Simulation summary

monoclinic Fe5 Ni1 (P2/m) | DFT-PBEsol (remark: doubtful) | incompressibility 215 GPa
triclinic Ag1 Cu1 O10 S4 (P$\bar{1}$) | rVV10 | lowest optical-branch frequency at the BZ center (negative for an imaginary mode) 38.85 cm^-1
orthorhombic Al4 As2 N1 P1 (Amm2) | OFR2 (remark: doubtful: it includes the strain energy of another functional's geometry) | formation energy from the elements -0.57 eV/atom
tetragonal As2 Cr3 O2 Sr2 (I$\bar{4}$m2), -3% biaxial strain in the (001) plane | DFT-PBEsol | net magnetization 0.39 μB per atom
rhombohedral ordered Mg$_{0.5}$Zn$_{0.5}$Se (R$\bar{3}$m), -2.4% biaxial strain in the (10-10) plane | hybrid DFT (HSE06) | theoretical band gap E$_g$ 1.13 eV
tetragonal ordered ScOCl$_{0.5}$Br$_{0.5}$ (P4mm) | MACE-MPA-0 (machine-learned potential) | formation energy from the elements -2.94 eV/atom
Cu2GaAlS3Se (P1) | DFT-PBEsol | CBM effective mass 0.15 m_0
monoclinic indium germanate, +1.5% biaxial strain in the (001) plane | DFT-PBEsol | V/N 13.2 Å³/atom [experiment: unstrained In2Ge2O7 (C2/m): volume 12.73 Å³/atom (300 K, diffraction)]